Simulation summary

rhombohedral ordered InTe0.5Se0.5 [R3m, No. 160] by r2SCAN+rVV10 => volume 32.7 Å³ per atom
Li2CdPbO4 [I-42m] by CAM-B3LYP+SOC => theoretical band gap 4.92 eV
Hf2AlSi2 [Immm], +1.6% biaxial strain in the (010) plane by r2SCAN => volume 16.8 Å³ per atom
trigonal Sn4ZrS9Te [P3m1, No. 156] by r2SCAN+D3(BJ) (remark: without LO-TO splitting) => highest zone-center phonon frequency 355 cm⁻¹
orthorhombic BiSc2AlN4 [Pmmm, No. 47] by HSE06 => theoretical band gap 0.00 eV
tetragonal ZnIn2SnAs4 [I-42m, No. 121] by rSCAN (remark: doubtful: it includes the strain energy of another functional's geometry) => formation energy -0.32 eV per atom
NiZrO3 [R-3], +0.5% biaxial strain in the (10-10) plane by HSE06 => volume 11.4 Å³ per atom
rhombohedral SrLa2TiO6 [R-3, No. 148] by PBEsol => hole mass (harmonic mean over directions) 1.535 m_e, shear modulus (Hill average) 47.88 GPa, Young's modulus (Hill average) 124.6 GPa, elastic constant C11 220.2 GPa, elastic constant C12 93.72 GPa
tetragonal ordered KBaAs0.5P0.5 [P-4m2, No. 115] by WC (remark: doubtful) => hole mass (harmonic mean over directions) 1.226 m_e
rhombohedral MnCo4Ga3 [R-3m, No. 166], under biaxial strain of -3.6% in the (0001) plane by HSE06 (remark: doubtful: the run may have ended in a false, metastable or unconverged electronic or spin state) => density of states within about 0.2 eV of the Fermi level 0.571 states/eV per atom, spin polarisation near the Fermi level -57.15 %, largest spin moment on one atom 3.844 μB, energy relative to the unstrained cell 28.92 meV/atom, mean in-plane stress, positive in tension -6.530 GPa
rhombohedral ordered In0.75Ga0.125Al0.125Sb [R3m, No. 160] by HISS+SOC => theoretical smallest direct gap 0.190 eV
hexagonal Mg2Y [P6/mmm, No. 191] by r2SCAN => volume 26.4 Å³ per atom [expt.: Mg2Y (P63/mmc): volume 25.65 Å³/atom (diffraction)]
rhombohedral ordered Cd0.75Hg0.25S0.5Se0.5 [R3m, No. 160] by PBEsol => shear modulus (Hill average) 16.04 GPa, Young's modulus (Hill average) 43.93 GPa, elastic constant C11 83.01 GPa, elastic constant C12 44.92 GPa, elastic constant C13 39.87 GPa
In3AlPAs3 [Pmm2], at 4 GPa by B3LYP => lowest optical phonon at the zone centre (negative if imaginary) 49.45 cm⁻¹
hexagonal ZrTa2SiC2 [P63mc, No. 186] by r2SCAN => resistivity at 300 K 19.6 μΩ cm
Cs3La3Te5S [Cm] by LDA => hole mass (harmonic mean over directions) 0.798 m_e
rhombohedral HgHfF6 [R-3, No. 148] by LDA (remark: doubtful: it includes the strain energy of another functional's geometry) => formation energy -3.03 eV per atom
CrNi4 [I4/m] by HSE06 => density of states within about 0.4 eV of the Fermi level 0.650 states/eV per atom, highest zone-centre vibration of the computed cell 292.7 cm⁻¹
monoclinic FePtNi10 [C2/m, No. 12], uniaxial strain ε = -2.4% along [010] by HSE06 => density of states within about 0.4 eV of the Fermi level 0.215 states/eV per atom, spin polarisation near the Fermi level -2.96 %, largest spin moment on one atom 3.475 μB, energy relative to the unstrained cell 2.761 meV/atom, uniaxial stress, positive in tension -3.375 GPa
HfZr3O8 [P1] by HSE06 (remark: doubtful: it includes the strain energy of another functional's geometry) => energy of mixing from HfO2 and ZrO2 in the Pca21 structure 0.357 meV/atom
monoclinic VZn2Al [C2/m, No. 12] by r2SCAN => density of states within about 0.4 eV of the Fermi level 0.336 states/eV per atom, highest zone-centre vibration of the computed cell 353.3 cm⁻¹
orthorhombic CoSi [Pnma, No. 62], under uniaxial strain of +1% in the [010] direction, other dimensions fixed by SevenNet-0 (machine-learned potential) => energy relative to the unstrained cell 0.760 meV/atom, uniaxial stress, positive in tension 2.051 GPa
R-Nb2O5 by r2SCAN+D3(BJ)-ATM (remark: without LO-TO splitting) => highest zone-center phonon frequency 830 cm⁻¹ [expt.: highest zone-centre phonon 995 cm⁻¹ (N, 298 K)]
Ag2HgPbTe4 [I-42m] by HSE06 => density of states within about 0.2 eV of the Fermi level 0.067 states/eV per atom